First-principles data

| Compound | Symmetry | System | Method | Remark | Result | observed |
|---|---|---|---|---|---|---|
| GaB3N2As2 | P3m1, No. 156 | - | PET-OMAD-S (machine-learned potential) | - | stiffness matrix element C44 105.5 GPa | - |
| thortveitite-type Mg2As2O7 | - | (010) in-plane biaxial strain of -1.5% | PET-OMat-S (machine-learned potential) | without LO-TO splitting | maximum zone-center phonon frequency (no LO-TO splitting) 964 cm^-1 | unstrained Mg2As2O7 (C2/m): highest zone-centre phonon 1006 cm⁻¹ (powder, highest infrared absorption maximum) |
| Cd4Te3Se | P-43m | on the lattice of Hg4Te3Se | r²SCAN | - | average electron effective mass 0.09 mₑ | - |
| TlGaSe2 | I4/mcm | - | HSE | - | theoretical electronic band gap 0.70 eV | TlGaSe2 (C2/c): band gap 1.93 eV (indirect) |
| AuCu5Sn6 | P-3m1 | +1.5% uniaxial strain along [0001] | AM05 | - | D(E) averaged from about 0.4 eV below to about 0.4 eV above E_F 0.321 states/eV per atom; strain energy 1.855 meV atom⁻¹; uniaxial stress (+ tensile, − compressive) 1.938 GPa | - |
| LiNiO6Br | P312, No. 149 | using the LiNiO6I cell parameters | GGA-PBE | doubtful | relative permittivity ε_r (electronic contribution, averaged over directions) 7.565 | - |
| SnGe2N4 | Imma, No. 74 | (001) in-plane biaxial strain of +2% | GGA-PBEsol | - | distance from N to its farthest first-shell neighbor 2.153 Å; (001) out-of-plane strain -1.662 % | - |
| NbMoN2 | P-3m1 | - | GGA-PBE | doubtful: it includes the strain energy of another functional's geometry | ΔH_f -0.71 eV/atom | - |
| SnPtSSe3 | P3m1, No. 156 | - | DFT-LDA | - | D(E) averaged from about 0.2 eV below to about 0.2 eV above E_F 0.158 states/eV per atom | - |
| NiGaAs | F-43m, No. 216 | - | DFT-LDA | without LO-TO splitting | maximum zone-center phonon frequency (no LO-TO splitting) 205 cm^-1 | - |
| Al4TeSeS2 | P3m1, No. 156 | - | rVV10 | - | ΔH_f -0.73 eV/atom | - |
| Cd5ZnS5Se | P31m, No. 157 | - | r²SCAN | - | bulk elastic modulus 61 GPa | - |